{"compound": "ordered PbS0.5Te0.5", "space_group": "R-3m, No. 166", "method": "GGA-PBEsol", "volume [Å³/atom]": 29.2}
{"compound": "PbSi2N4", "space_group": "Cc, No. 9", "method": "GGA-PBE", "volume [Å³/atom]": 12.1}
{"compound": "SiO2", "space_group": "I-4, No. 82", "method": "non-SCC DFTB (tight binding)", "remark": "doubtful", "volume [Å³/atom]": 14.9, "experimental value": "SiO2 (P3121): volume 12.62 Å³/atom (diffraction)"}
{"compound": "Al2Ga4As5P", "space_group": "P1, No. 1", "method": "GGA-PBEsol", "volume [Å³/atom]": 22.3}
{"compound": "CuAl", "space_group": "R-3m, No. 166", "method": "PET-OMat-S (machine-learned potential)", "volume [Å³/atom]": 13.6, "experimental value": "CuAl (C2/m): volume 14.03 Å³/atom (diffraction)"}
{"compound": "Ga2ZrScGe2", "space_group": "Amm2, No. 38", "method": "PET-OMAD-S (machine-learned potential)", "volume [Å³/atom]": 17.4}
{"compound": "Cs6OCl4", "space_group": "R-3c, No. 167", "method": "SevenNet-0 (machine-learned potential)", "volume [Å³/atom]": 41.1, "experimental value": "volume 38.18 Å³/atom (diffraction)"}
{"compound": "FeMn3La4Si4", "space_group": "I-42m, No. 121", "method": "GGA-PBEsol", "volume [Å³/atom]": 19.6}